| crystal | symmetry | system | experiment | method | remark | volume [Å³/atom] |
|---|---|---|---|---|---|---|
| KYSn2O6 | P4/mmm | - | - | PBE | - | 14 |
| orthorhombic TiGeSi | F222, orthorhombic | - | - | r2SCAN+rVV10 | - | 15 |
| trigonal Na2PO8Cl | P3, trigonal | uniaxial [0001] strain of +3% | - | RPBE | doubtful: it relaxed to a cell whose proportions differ from the given one's by over 8% | 24 |
| ZrWC2 | Pmm2 | -3% uniaxial strain along [001] | - | r2SCAN | - | 12 |
| hexagonal Li3P | - | ε_biax = +2% in the (0001) plane | unstrained Li3P (P63/mmc): volume 14.63 Å³/atom (167 K, diffraction) | PBE+D3 | - | 14 |
| layered perovskite Sr2RuO4 | I4/mmm, tetragonal | - | volume 13.75 Å³/atom (diffraction) | PBE | - | 14 |
| tetragonal CuSe | P4_2/mmc, tetragonal | - | CuSe (P63/mmc): volume 19.31 Å³/atom (diffraction) | PBE+U | - | 22 |
| D03 LaMg3 | - | - | volume 26.16 Å³/atom (diffraction) | PBEsol | - | 26 |